Computed values

Calculations on Sc3YSe3S3 (space group R3) with DFT-r2SCAN yield an electron effective mass m* of 1.19 m_e. Calculations on HfZn2SiO6 (space group R3, No. 146) with HISS yield a Debye temperature ΘD from the average sound velocity of 625.8 K. Calculations on the magnesium molybdenum oxide Mg3MoO6 (space group R3, No. 146) with optB88-vdW yield a formation energy per atom of -2.76 eV per atom. With DFT-r2SCAN, we obtain for a 2D sheet of NbSeTe (remark: doubtful) a work function φ of 5.18 eV. Calculations on W6Si3C2N (space group P2, No. 3) (+0.5% biaxial strain in the (001) plane) with DFT-HSE06 yield a cell volume per atom of 12.9 Å3/atom. With DFT-PBEsol, we obtain for CaNiSi2 (space group P63/mmc) (-1% uniaxial strain along [0001]) a cell volume per atom of 16.7 Å3/atom. Calculations on the potassium gold chloride KAuCl4 (space group P21/c, No. 14) (+0.8% uniaxial strain along [010]) with WC yield a computed minimum vertical band gap of 1.179 eV. Calculations on La4HF3Cl8 (space group Imm2, No. 44) (at 1 GPa) with HSE06+D3 yield a maximum distance from H to its first-shell neighbors of 2.377 angstrom and a volume strain εV of -4.760 %. Calculations on Al3Mn3SiGe2 (space group Aem2, No. 39) with DFT-PBEsol yield a cell volume per atom of 12.5 Å3/atom. With DFT-PBEsol, we obtain for Ir2CoAl3 intermetallic (space group P4/mmm, No. 123) a lowest zone-center optical phonon frequency (negative if imaginary) of 99.89 cm-1. With DFT-r2SCAN, we obtain for ScNbRuIn intermetallic (space group P4mm, No. 99) a unit cell dimension a of 3.084 angstrom, a unit cell dimension c of 7.865 angstrom, a calculated density of 7.854 g/cc, a mean NN distance of 2.805 angstrom, a minimum first-shell distance around Nb of 2.683 angstrom and a maximum distance from Nb to its first-shell neighbors of 2.683 angstrom. With MEAM (force field), we obtain for Fe5Al3 intermetallic (space group Im-3m, No. 229) (-1% biaxial strain in the (001) plane) an energy difference ΔE with respect to the unstrained lattice of 1.080 meV/atom and an average in-plane stress (σxx + σyy)/2 (tensile > 0) of -1.311 GPa. Calculations on ZnAg2Br2I2 (space group P1, No. 1) with DFT-r2SCAN yield a cell volume per atom of 32.9 Å3/atom. With Stillinger-Weber (force field), we obtain for Cd5HgSSe5 (space group R3) a cell volume per atom of 27.3 Å3/atom. With MS-B86bl, we obtain for Hf4TeSe3 (space group P1) (remark: doubtful: it includes the strain energy of another functional's geometry) a relative energy vs. C2 ordering of -7.147 meV/atom. With HSEsol, we obtain for Hf3Zr3Ru4Ir2 intermetallic (space group P4/mmm, No. 123) a computed Eg of 0.00 eV. Calculations on the chromium vanadium selenide Cr4VSe8 (space group P-3m1, No. 164) with DFT-PBEsol yield a net magnetic moment μ of 0.91 μ_B/atom. With DFT-HSE06, we obtain for MoInO2 (space group R-3m) a computed Eg of 0.00 eV. With DFT-r2SCAN, we obtain for SrPbMgH6 (space group P3m1) (on the lattice of BaSrMgH6) an elastic stiffness coefficient c33 of 42.63 GPa, an elastic stiffness coefficient c44 of 9.08 GPa, a Poisson's ratio νH in the Hill approximation of 0.225, a vL (polycrystal) of 3.061 km s⁻¹, an isotropic aggregate VS of 1.824 km s⁻¹ and a Debye temperature ΘD from the average sound velocity of 254.8 K. With DFT-r2SCAN, we obtain for the iridium gallium carbide Ir3GaC (space group Pm-3m, No. 221) a Poisson's ratio νH in the Hill approximation of 0.435, a vL (polycrystal) of 4.479 km s⁻¹, an isotropic aggregate VS of 1.522 km s⁻¹ and a Debye temperature ΘD from the average sound velocity of 216.9 K. With DFT-PBEsol, we obtain for Fe3Pd5 intermetallic (space group P4/mmm, No. 123) (-1.6% uniaxial strain along [100]) a density of states within about 0.2 eV of the Fermi energy of 0.689 states/eV per atom, a spin polarization P close to the Fermi level of -51.10 %, a highest spin moment of any atom of 2.986 μB, an energy difference ΔE with respect to the unstrained lattice of 2.617 meV/atom and a σ (uniaxial, tension positive) of -4.059 GPa. With SevenNet-0 (machine-learned potential), we obtain for Sc6As3Sb2Bi (space group C2/m, No. 12) a cell volume per atom of 23.3 Å3/atom. Calculations on RuMn2C6As6 (space group P-31m, No. 162) with mTASK (remark: not the ground state) yield a highest spin moment of any atom of 4.404 μB. Calculations on RuAgCu2 intermetallic (space group P2/m, No. 10) with DFT-r2SCAN (remark: doubtful: it includes the strain energy of another functional's geometry) yield a formation energy per atom of 0.34 eV per atom. With DFT-PBEsol, we obtain for SrCaPb2Se4 (space group Imma) (remark: doubtful) a reciprocal of the direction-averaged inverse hole effective mass of 0.574 m_e. With SevenNet-l3i5 (machine-learned potential), we obtain for Ru6Ag6CuNi3 intermetallic (space group Fmm2, No. 42) (remark: without LO-TO splitting) a highest-frequency Γ mode without LO–TO splitting of 236 cm-1. In experiments on unstrained Bi2LaO4Cl (P21/c), the band gap is 2.79 eV (powder, optical absorption edge). Calculations on Bi2LaO4Cl (space group P4/mmm, No. 123) (-0.5% biaxial strain in the (001) plane) with HISS yield a computed Eg of 2.69 eV. Calculations on the cadmium molybdenum nitride CdMoN2 (space group P63mc, No. 186) with DFT-PBEsol yield a cell volume per atom of 11.8 Å3/atom. Calculations on the rubidium vanadium telluride Rb3VTe4 (space group I-43m, No. 217) with DFT (LDA) yield a formation energy per atom of -0.68 eV per atom. With MACE-MPA-0 (machine-learned potential), we obtain for the calcium yttrium scandium oxide Ca2Y3ScO8 (space group Cm, No. 8) a VRH shear modulus G of 46.67 GPa, a Young's modulus (Voigt–Reuss–Hill average) of 124.0 GPa, a Poisson's ratio νH in the Hill approximation of 0.329, a vL (polycrystal) of 6.423 km s⁻¹, an isotropic aggregate VS of 3.243 km s⁻¹ and a Debye temperature ΘD from the average sound velocity of 450.3 K. Calculations on MnCo2Ni4Pt intermetallic (space group Fmm2, No. 42) with MACE-MPA-0 (machine-learned potential) yield a formation energy per atom of -0.06 eV per atom. Calculations on the titanium bismuth antimonide Ti2BiSb3 (space group Fmm2, No. 42) (+1% biaxial strain in the (001) plane) with DFT-r2SCAN yield a unit cell dimension a of 5.895 angstrom, a b lattice parameter of 9.739 angstrom, a unit cell dimension c of 9.468 angstrom, a calculated density of 8.187 g/cc, a mean NN distance of 2.942 angstrom and a minimum first-shell distance around Bi of 2.934 angstrom.